DFT results

formula; symmetry; case; method; remark; result; expt.
BeZn3Te4; I-42m; -; GGA-PBEsol; -; "minimum optical phonon frequency ω_min at the Γ point (imaginary modes negative) 61.61 cm⁻¹; Tr(κ_L)/3 at room temperature 16.71 W/mK; lattice thermal conductivity perpendicular to the c axis at room temperature 16.94 W/mK; κ_ph ∥ c at room temperature 16.25 W/mK; directionally averaged lattice thermal conductivity at room temperature without isotope scattering 17.41 W/mK"; -
KRhSe2; P-3m1; -; HLE17; -; directionally averaged hole effective mass (harmonic mean) 1.809 m_0; -
MgB2O4; C2/c, No. 15; -; HSE; -; computed lowest direct band-gap energy E_dir 8.994 eV; -
HfRuFeAl; F-43m, No. 216; -; r2SCAN+SOC; -; magnetic moment per atom 0.2 μB/atom; -
Os2Se5; C2/m, No. 12; -; r²SCAN; -; ΔE_f 0.1 eV per atom; -
In3GaAlN5; R3m, No. 160; -3% (10-10) biaxial strain; r²SCAN; -; "strain energy 23.43 meV/atom; mean in-plane stress σ_∥ (positive = tensile) -9.274 GPa"; -
LiTaIrAl; F-43m, No. 216; -; PET-OMat-S (machine-learned potential); -; "G_Hill 98.23 GPa; Young's modulus (Voigt–Reuss–Hill average) 249.0 GPa; elastic stiffness coefficient c11 262.7 GPa; elastic stiffness coefficient c12 136.0 GPa; elastic stiffness coefficient c44 131.9 GPa; Poisson's ratio (Voigt–Reuss–Hill average) 0.267"; -
BaSi2; C2/m; -; r²SCAN; -; mean atomic volume 26 A^3/atom; BaSi2 (P-3m1): volume 25.20 Å³/atom (diffraction)
SrAu2Ga; R-3m, No. 166; -; r²SCAN; doubtful: two programs disagree under PBEsol; "c-axis Drude plasma frequency 2.769 eV; ρ × λ parallel to the c axis 50.69 10⁻¹⁶ Ω m²"; -
CdHgSTe; Pmm2; +1.6% biaxial strain in the (001) plane, other dimensions held; PET-MAD-S 1.6 (machine-learned potential); without LO-TO splitting; top zone-centre optical mode 237 cm⁻¹; -
KHg2GaSe4; I-4, No. 82; -; MACE-MPA-0 (machine-learned potential); -; maximum phonon frequency at Γ (simulation cell) 195.3 cm⁻¹; -
ScGe2TaO8; I-4, No. 82; -; r²SCAN; doubtful: two programs disagree under PBEsol; "Tr(κ_L)/3 at room temperature 8.199 W/mK; lattice thermal conductivity perpendicular to the c axis at room temperature 9.239 W/mK; κ_ph ∥ c at room temperature 6.119 W/mK; directionally averaged lattice thermal conductivity at room temperature without isotope scattering 8.258 W/mK"; -
LuSBr; Pmmn, No. 59; fixed TbSBr cell; rVV10; -; "⟨d_NN⟩ 2.757 angstrom; ⟨d_NN⟩ (Lu site, 6-fold coordination) 2.758 angstrom"; -
BeZnTe2; Pmc21; -; HSEsol; -; "computed lowest direct band-gap energy E_dir 2.652 eV; directionally averaged hole effective mass (harmonic mean) 0.339 m_0"; -
AlAsO4; Cmmm, No. 65; -; HSE; -; "computed lowest direct band-gap energy E_dir 3.526 eV; directionally averaged hole effective mass (harmonic mean) 1.255 m_0"; -
Ti6Mn3Tl2In; Cmmm; -; MACE-MPA-0 (machine-learned potential); -; ΔE_f -0.1 eV per atom; -
Ba2Ge3Si; P-6m2, No. 187; -; PET-OMAD-S (machine-learned potential); without LO-TO splitting; top zone-centre optical mode 270 cm⁻¹; -
KSbS2; C2/c, No. 15; uniaxially strained by +0.75% along [010]; r²SCAN; -; computed band gap E_g 1.8 eV; unstrained KSbS2 (C2/c): band gap 1.67 eV (polycrystal, 300 K, database entry flagged as not calculated)
Zr3CuPtNiAl3; P-6, No. 174; -; GGA-PBEsol; -; "minimum optical phonon frequency ω_min at the Γ point (imaginary modes negative) 111.5 cm⁻¹; basal-plane resistivity due to electron-phonon scattering at room temperature 106.2 uOhm cm; ρ_c (phonon-limited, 300 K) 30.23 uOhm cm; electron-phonon interaction constant lambda 0.363; mean free path of electrons at room temperature 4.893 nm"; -
ErPtBi; F-43m, No. 216; -; GGA-PBEsol; -; mean atomic volume 25 A^3/atom; -
TaCu3; Pm-3m, No. 221; -; WC; -; "electronic DOS in a window of about ±0.2 eV centered on the Fermi energy 1.504 states/eV per atom; mean magnitude of the group velocity on the Fermi surface 2.396 10⁵ m/s"; -
HfZrNi4; F-43m; -; r²SCAN; -; computed band gap E_g 0.0 eV; -
CaB2S4; Cccm, No. 66; -; HSE; -; ΔE_f -1.0 eV per atom; -
Ag4BrCl3; Amm2, No. 38; -; GGA-PBEsol; -; mean atomic volume 28 A^3/atom; -
Ti2Ru3P2; R3m, No. 160; -; r2SCAN0+SOC; -; computed band gap E_g 1.9 eV; -
Ga5PAsSb3; R3m, No. 160; ε_biax = +1.6% in the (10-10) plane, all other strains zero; HSE; -; "strain energy 6.003 meV/atom; mean in-plane stress σ_∥ (positive = tensile) 2.263 GPa"; -
In2AlGaB2N6; P1; at 3 GPa; HSE; -; computed band gap E_g 2.9 eV; -
LiNaNb2Se6; Pmm2, No. 25; -; GGA-PBEsol; -; ΔE_f -0.6 eV per atom; -
In3GaSe2S2; R3m, No. 160; uniaxially strained by +1.5% along [11-20]; rev-vdW-DF2; -; computed band gap E_g 0.5 eV; -
CsRbK2ZnP2; R3m, No. 160; -; r2SCAN+D4; -; computed band gap E_g 1.1 eV; -
Ga3AlN2Sb2; P3m1, No. 156; -; GGA-PBEsol; doubtful: it relaxed to a cell whose proportions differ from the given one's by over 8%; minimum optical phonon frequency ω_min at the Γ point (imaginary modes negative) -30.17 cm⁻¹; -
half-Heusler LuPtBi; -; -; GGA-PBEsol; without LO-TO splitting; top zone-centre optical mode 130 cm⁻¹; -